DFT results

With DFT-r2SCAN, we obtain for the (011) surface of K3Pb5ThF17 (P1) a surface energy per unit area of 0.27 J/m2. With r²SCAN+rVV10, we obtain for MgAl2SiP4 (Pmn21) a r2SCAN-BTE κl ∥ a at 300 K of 34.53 W/(m·K), a lattice thermal conductivity along the b axis at 300 K (BTE, r2SCAN) of 34.04 W/(m·K), a lattice thermal conductivity along the c axis at 300 K (BTE, r2SCAN) of 34.81 W/(m·K), a phonon mean free path at 50% cumulative lattice thermal conductivity at 300 K (BTE, r2SCAN) of 245.5 nm, a mean κ_lat at 300 K with no phonon–isotope scattering (r2SCAN phonon BTE) of 35.05 W/(m·K) and a 4-phonon to total scattering rate ratio for heat-carrying modes (phonon BTE, r2SCAN, 300 K) of 6.7 %. With DFT-r2SCAN, we obtain for HgAg2SiTe4 (No. 7) a crystallographic density Dx of 6.27 g cm⁻³, an energy above the lowest-energy combination of other phases of -8 meV per atom and a crystal binding energy relative to isolated atoms of 2.64 eV atom⁻¹. With DFT-r2SCAN, we obtain for MgGe2O5 (No. 62) a B0 of 69 GPa. Calculations on CdAsP (P41212) with DFT-HSE06 yield a net spin moment of 0.00 μB/atom. Calculations on the Tl3TeO6 (10-11) surface (No. 146) with DFT-r2SCAN (remark: perhaps lowered by a distortion) yield a surface energy per unit area of 0.39 J/m2. With DFT (LDA), we obtain for the Ti2Sc6O13 (010) surface (No. 38) a surface energy per unit area of 1.04 J/m2. As measured, Zn2MgO3 (alloy, P63mc) has a band gap of 3.99 eV (film, optical transmission). With DFT-r2SCAN, we obtain for Zn2MgO3 (No. 156) a theoretical band gap of 1.77 eV.